SevenNet-l3i5 (machine-learned potential) run on Sc2TaPt3 (space group Immm) finished: shear modulus (Hill average) = 32.16 GPa, Young's modulus (Hill average) = 90.58 GPa, Poisson's ratio (Hill average) = 0.408, longitudinal speed of sound in a polycrystal = 4.035 km/s, transverse speed of sound in a polycrystal = 1.587 km/s, elastic Debye temperature = 202.2 K
GGA-PBEsol run on CsYTe2 (space group P-3m1) finished: formation energy = -1.38 eV per atom
HSE06 hybrid DFT run on CdZnSSe (space group Pmm2), +1.2% biaxial strain in the (001) plane finished: calculated band gap = 2.03 eV; vs measured: Cd0.5Zn0.5S0.5Se0.5 (wurtzite, P63mc): band gap = 2.43 eV (film, 300 K, optical transmission)
DFT-LDA run on Pb3Cl3IBr2 (space group R3) finished: electron effective mass = 0.39 electron masses
r2SCAN meta-GGA run on B3As2Sb (space group I-4m2), +1% biaxial strain in the (001) plane finished: strain normal to the (001) plane = -0.507 %
DFT-LDA run on KInO2 (space group P6_3/mmc) finished: volume = 13.9 Å³ per atom
DFT-LDA run on Y2SbAs (space group P4/mmm) finished: bulk modulus = 77 GPa
r2SCAN meta-GGA run on TaV2Si6 (space group C222) finished: volume = 13.2 Å³ per atom
HSE06+BSE run on fluorite-type radium fluoride finished: refractive index at 589 nm with excitons = 1.606
r²SCAN+rVV10 run on nickel diselenide (space group P-3m1) finished: lattice constant a = 3.544 Å, lattice constant c = 4.971 Å, density = 6.652 g/cm³, mean distance to the nearest neighbour = 2.383 Å; vs measured: NiSe2 (cubic, Pa-3): density = 6.795 g/cm³ (293 K, X-ray cell volume)
SCAN run on zinc-blende mercury selenide, -3% biaxial strain in the (111) plane, other dimensions held finished: energy relative to the unstrained cell = 20.28 meV/atom, mean in-plane stress, positive in tension = -3.940 GPa
GGA-PBEsol run on WMo2Si6 (space group C222) finished: bulk modulus = 226 GPa
PET-OMAD-S+D3(BJ) (machine-learned potential) run on BaCa3MgTe5 (space group Cm) finished: formation energy = -1.50 eV per atom
DFT-LDA run on ordered In0.25Al0.75N (space group P3m1), +0.8% biaxial strain in the (0001) plane finished: energy relative to the unstrained cell = 1.677 meV/atom, mean in-plane stress, positive in tension = 3.017 GPa
HISS run on ordered GaP0.6Sb0.4 (space group R3m), +2% biaxial strain in the (11-20) plane finished: volume = 23.9 Å³ per atom
Hartree-Fock run on cadmium pyroantimonate (space group C2/m) finished: elastic Debye temperature = 316.5 K
GGA-PBEsol run on CsAgC2 (space group P4/mmm) finished: elastic constant C33 = 254.5 GPa, elastic constant C44 = 1.17 GPa, Poisson's ratio (Hill average) = 0.302
r2SCAN meta-GGA run on MoRh2Pt (space group Cmmm) finished: calculated band gap = 0.00 eV
HISS run on InGa3As4 (space group Pmm2), -1% biaxial strain in the (010) plane finished: calculated smallest direct gap = 1.487 eV, energy relative to the unstrained cell = 2.440 meV/atom, mean in-plane stress, positive in tension = -1.671 GPa; vs measured: In0.25Ga0.75As (alloy, F-43m): band gap = 1.18 eV (film, strained on GaAs, optical measurement)
HSE06 hybrid DFT run on La3Tl3S3TeSe2 (space group Cm), +5.4% shear strain between [100] and [010] finished: calculated band gap = 2.39 eV
r2SCAN meta-GGA run on Y4PdZn2Al (space group R-3m) finished: lattice constant a = 5.036 Å, lattice constant c = 24.60 Å, density = 5.715 g/cm³, mean distance to the nearest neighbour = 3.029 Å
PBEsol+SOC run on Ba2FeO3 (space group Immm) finished: magnetic moment = 0.53 μB per atom
HSE06 hybrid DFT run on NiPt (space group Pm-3m) finished: calculated band gap = 0.00 eV; vs measured: Pt0.5Ni0.5 (alloy, disordered fcc, Fm-3m): band gap = 0 eV (a metal, no gap)
HSE06 hybrid DFT run on HfCoZn (space group Cmcm), +0.75% uniaxial strain along [100] finished: calculated band gap = 0.00 eV